We ran SevenNet-l3i5 (machine-learned potential) on AgNi (R-3m) and found that its shear modulus (Hill average) is 43.79 GPa, its Young's modulus (Hill average) is 118.3 GPa, its Poisson's ratio (Hill average) is 0.351, its longitudinal speed of sound in a polycrystal is 4.505 km/s, its transverse speed of sound in a polycrystal is 2.156 km/s and its elastic Debye temperature is 294.8 K.

When B2 YZn (Pm-3m) is calculated with MACE-MPA-0 (machine-learned potential), the shear modulus (Hill average) is 31.19 GPa, the Young's modulus (Hill average) is 79.11 GPa, the elastic constant C11 is 83.08 GPa, the elastic constant C12 is 43.72 GPa, the elastic constant C44 is 42.48 GPa and the Poisson's ratio (Hill average) is 0.268. Experimentally, YZn (Pm-3m) has a C11 of 99.7 GPa (single crystal, single-crystal measurement), a C12 of 46.5 GPa (single crystal, single-crystal measurement) and a C44 of 47.3 GPa (single crystal, single-crystal measurement).

We ran GFN1-xTB (tight binding) on zinc-blende GaAs (F-43m) and found that its shear modulus (Hill average) is 29.83 GPa, its Young's modulus (Hill average) is 75.94 GPa, its elastic constant C11 is 83.80 GPa, its elastic constant C12 is 41.63 GPa, its elastic constant C44 is 37.64 GPa and its Poisson's ratio (Hill average) is 0.273. Measurements on it find a shear modulus of 46.6 GPa, a Young's modulus of 119 GPa (single crystal), a C11 of 118.1 GPa, a C12 of 53 GPa, a C44 of 59 GPa (cubic, single crystal, 298 K, adiabatic) and a Poisson's ratio of 0.25.

We ran PET-OMAD-S (machine-learned potential) on ordered Hg0.5Zn0.5S0.5Se0.5 (R3m) and found that its shear modulus (Hill average) is 20.23 GPa, its Young's modulus (Hill average) is 54.51 GPa, its elastic constant C11 is 87.61 GPa, its elastic constant C12 is 42.37 GPa, its elastic constant C13 is 41.66 GPa and its elastic constant C33 is 110.2 GPa.

When AlGa5N6 (Cm) is calculated with PET-OMAD-S+D3(BJ) (machine-learned potential), the shear modulus (Hill average) is 103.1 GPa, the Young's modulus (Hill average) is 262.5 GPa, the Poisson's ratio (Hill average) is 0.273, the Vickers hardness (empirical estimate) is 15.57 GPa, the longitudinal speed of sound in a polycrystal is 7.568 km/s and the transverse speed of sound in a polycrystal is 4.230 km/s.

We ran MACE-MPA-0 (machine-learned potential) on Hg6S5Se (P3m1) and found that its shear modulus (Hill average) is 14.38 GPa, its Young's modulus (Hill average) is 39.08 GPa, its elastic constant C11 is 66.23 GPa, its elastic constant C12 is 39.90 GPa, its elastic constant C13 is 31.13 GPa and its elastic constant C33 is 79.45 GPa.

We ran SevenNet-0 (machine-learned potential) on rutile HfO2 and found that its shear modulus (Hill average) is 93.70 GPa, its Young's modulus (Hill average) is 242.2 GPa, its elastic constant C11 is 245.7 GPa, its elastic constant C12 is 164.2 GPa, its elastic constant C13 is 137.5 GPa and its elastic constant C33 is 408.3 GPa. Experiment gives HfO2 (P21/c) a shear modulus of 109.2 GPa (powder, sonic resonance at room temperature). Experiment gives HfO2 (monoclinic, P21/c) a Young's modulus of 246 GPa (ceramic, 298 K).

We ran PET-OMat-S (machine-learned potential) on Hf4N6NbZr (P3m1) and found that its shear modulus (Hill average) is 133.3 GPa, its Young's modulus (Hill average) is 340.2 GPa, its elastic constant C11 is 422.9 GPa, its elastic constant C12 is 156.9 GPa, its elastic constant C13 is 185.9 GPa and its elastic constant C33 is 376.8 GPa.

When elpasolite Cl6Cs2LaLi (Fm-3m) is calculated with PET-MAD-S 1.6 (machine-learned potential), the shear modulus (Hill average) is 11.02 GPa, the Young's modulus (Hill average) is 28.14 GPa, the elastic constant C11 is 34.51 GPa, the elastic constant C12 is 14.20 GPa, the elastic constant C44 is 11.64 GPa and the Poisson's ratio (Hill average) is 0.276.

We ran MACE-MPA-0+D3(BJ) (machine-learned potential) on Al4AsN3 (P-43m) and found that its shear modulus (Hill average) is 49.72 GPa, its Young's modulus (Hill average) is 135.3 GPa, its elastic constant C11 is 213.9 GPa, its elastic constant C12 is 135.5 GPa, its elastic constant C44 is 58.31 GPa and its Poisson's ratio (Hill average) is 0.360.

We ran MACE-MPA-0 (machine-learned potential) on LuO4Ta (Cmmm) and found that its shear modulus (Hill average) is 84.25 GPa, its Young's modulus (Hill average) is 218.9 GPa, its Poisson's ratio (Hill average) is 0.299, its longitudinal speed of sound in a polycrystal is 5.724 km/s, its transverse speed of sound in a polycrystal is 3.064 km/s and its elastic Debye temperature is 433.9 K.

We ran PET-OMat-S (machine-learned potential) on C4Cr3Fe (Pmmm) and found that its shear modulus (Hill average) is 167.6 GPa, its Young's modulus (Hill average) is 419.9 GPa, its Poisson's ratio (Hill average) is 0.253, its longitudinal speed of sound in a polycrystal is 8.871 km/s, its transverse speed of sound in a polycrystal is 5.105 km/s and its elastic Debye temperature is 830.7 K.

We ran PET-OMat-S (machine-learned potential) on Pb7S5Te2 (C2/m) and found that its shear modulus (Hill average) is 23.17 GPa, its Young's modulus (Hill average) is 59.37 GPa, its Poisson's ratio (Hill average) is 0.281, its longitudinal speed of sound in a polycrystal is 3.178 km/s, its transverse speed of sound in a polycrystal is 1.753 km/s and its elastic Debye temperature is 188.5 K.

When CoSb2 (Pa-3) is calculated with MACE-MPA-0 (machine-learned potential), the shear modulus (Hill average) is 37.70 GPa, the Young's modulus (Hill average) is 100.3 GPa, the energy relative to the Pnnm structure is 103.8 meV/atom, the Poisson's ratio (Hill average) is 0.331, the longitudinal speed of sound in a polycrystal is 4.242 km/s and the transverse speed of sound in a polycrystal is 2.134 km/s.

When AlAs3Ga2 (P3m1) is calculated with r²SCAN, the shear modulus (Hill average) is 47.54 GPa, the Young's modulus (Hill average) is 117.6 GPa, the Poisson's ratio (Hill average) is 0.236, the Vickers hardness (empirical estimate) is 7.179 GPa and the longitudinal speed of sound in a polycrystal is 5.387 km/s.

When TiNbCrN3 (P3m1) is calculated with SevenNet-0 (machine-learned potential), the shear modulus (Hill average) is 49.94 GPa, the Young's modulus (Hill average) is 136.1 GPa, the elastic constant C11 is 285.4 GPa, the elastic constant C12 is 212.2 GPa, the elastic constant C13 is 117.3 GPa and the elastic constant C33 is 158.9 GPa.

We ran PET-OMAD-S+D3(BJ) (machine-learned potential) on Al2As5B2In4Sb3 (Pm) and found that its shear modulus (Hill average) is 28.84 GPa, its Young's modulus (Hill average) is 75.51 GPa, its energy relative to the Amm2 order is 12.21 meV/atom, its Poisson's ratio (Hill average) is 0.309, its Vickers hardness (empirical estimate) is 4.354 GPa and its longitudinal speed of sound in a polycrystal is 4.351 km/s.

We ran r²SCAN on alpha-quartz O2Si and found that its shear modulus (Hill average) is 43.95 GPa, its Young's modulus (Hill average) is 95.27 GPa and its energy relative to the C2221 structure is -8.56 meV/atom. Experiment gives it a shear modulus of 29.47 GPa (quartz, single crystal, effective shear modulus of the quartz crystal microbalance plate, not an isotropic average) and a Young's modulus of 76 GPa (quartz, single crystal, whisker, along whisker axis).

When ordered In0.6Ga0.4N (Cm) is calculated with GFN1-xTB (tight binding), the shear modulus (Hill average) is 37.99 GPa, the Young's modulus (Hill average) is 99.16 GPa, the Poisson's ratio (Hill average) is 0.305, the Vickers hardness (empirical estimate) is 5.737 GPa, the longitudinal speed of sound in a polycrystal is 4.748 km/s and the transverse speed of sound in a polycrystal is 2.515 km/s.

We ran rev-vdW-DF2 on arsenolite (As2O3) (Fd-3m) and found that its shear modulus (Hill average) is 11.03 GPa, its Young's modulus (Hill average) is 26.33 GPa, its elastic constant C11 is 25.67 GPa, its elastic constant C12 is 8.61 GPa and its elastic constant C44 is 13.11 GPa. Experiment gives As2O3 (amorphous) a shear modulus of 4.5 GPa and a Young's modulus of 11.9 GPa.

We ran MACE-MPA-0 (machine-learned potential) on InGa2As2Sb (P3m1) and found that its shear modulus (Hill average) is 24.22 GPa, its Young's modulus (Hill average) is 62.71 GPa, its elastic constant C11 is 88.56 GPa, its elastic constant C12 is 33.99 GPa, its elastic constant C13 is 28.47 GPa and its elastic constant C33 is 98.65 GPa.

We ran SevenNet-l3i5+D3(BJ) (machine-learned potential) on ordered AlSe0.75S0.25 (P3m1) and found that its shear modulus (Hill average) is 14.15 GPa, its Young's modulus (Hill average) is 36.87 GPa, its elastic constant C11 is 90.83 GPa, its elastic constant C12 is 33.32 GPa, its elastic constant C13 is 10.64 GPa and its elastic constant C33 is 33.26 GPa.

When ordered Sn0.5Si0.5O2 (Cmmm) is calculated with GGA-PBE, the shear modulus (Hill average) is 122.3 GPa, the Young's modulus (Hill average) is 309.9 GPa, the Poisson's ratio (Hill average) is 0.267, the longitudinal speed of sound in a polycrystal is 8.214 km/s and the transverse speed of sound in a polycrystal is 4.628 km/s.

We ran GGA-PBEsol on vacancy-ordered double perovskite Cs2I6Zr and found that its shear modulus (Hill average) is 5.95 GPa, its Young's modulus (Hill average) is 15.13 GPa, its elastic constant C11 is 16.40 GPa, its elastic constant C12 is 8.41 GPa and its elastic constant C44 is 7.76 GPa.

We ran GGA-PBE on Cd3STe2 (P3m1) and found that its shear modulus (Hill average) is 13.51 GPa, its Young's modulus (Hill average) is 36.26 GPa, its elastic constant C11 is 59.18 GPa, its elastic constant C12 is 28.79 GPa, its elastic constant C13 is 25.83 GPa and its elastic constant C33 is 65.69 GPa.

We ran MACE-MPA-0 (machine-learned potential) on CdCu5O6 (P3m1) and found that its shear modulus (Hill average) is 14.51 GPa, its Young's modulus (Hill average) is 41.79 GPa, its elastic constant C11 is 140.4 GPa, its elastic constant C12 is 117.0 GPa, its elastic constant C13 is 93.64 GPa and its elastic constant C33 is 152.0 GPa.

We ran PET-OMAD-S (machine-learned potential) on MoPb2 (P6_222) and found that its shear modulus (Hill average) is 39.28 GPa, its Young's modulus (Hill average) is 104.3 GPa, its elastic constant C11 is 138.1 GPa, its elastic constant C12 is 65.17 GPa, its elastic constant C13 is 83.84 GPa and its elastic constant C33 is 190.4 GPa.

We ran GGA-PBE on Pb2Se3Sn (P-3m1) and found that its shear modulus (Hill average) is 28.00 GPa, its Young's modulus (Hill average) is 70.13 GPa, its elastic constant C11 is 82.41 GPa, its elastic constant C12 is 23.55 GPa, its elastic constant C13 is 35.37 GPa and its elastic constant C33 is 71.09 GPa.

When Al2BiLaO6 (P4/mmm) is calculated with SevenNet-l3i5 (machine-learned potential), the shear modulus (Hill average) is 110.4 GPa, the Young's modulus (Hill average) is 280.9 GPa, the elastic constant C11 is 306.1 GPa, the elastic constant C12 is 158.1 GPa, the elastic constant C13 is 148.9 GPa and the elastic constant C33 is 323.5 GPa.

When B4N3P (P-43m) is calculated with PET-OMAD-S (machine-learned potential), the shear modulus (Hill average) is 238.5 GPa, the Young's modulus (Hill average) is 557.2 GPa, the elastic constant C11 is 533.0 GPa, the elastic constant C12 is 153.6 GPa, the elastic constant C44 is 277.9 GPa and the Poisson's ratio (Hill average) is 0.168.

When ordered Ga0.5Al0.5N (P3m1) is calculated with PET-MAD-S 1.6 (machine-learned potential), the shear modulus (Hill average) is 118.2 GPa, the Young's modulus (Hill average) is 294.9 GPa, the elastic constant C11 is 369.9 GPa, the elastic constant C12 is 125.8 GPa, the elastic constant C13 is 95.10 GPa and the elastic constant C33 is 383.7 GPa.

We ran PET-MAD-S 1.6 (machine-learned potential) on In2B2P3As (Pmm2) and found that its shear modulus (Hill average) is 51.49 GPa and its Young's modulus (Hill average) is 131.1 GPa.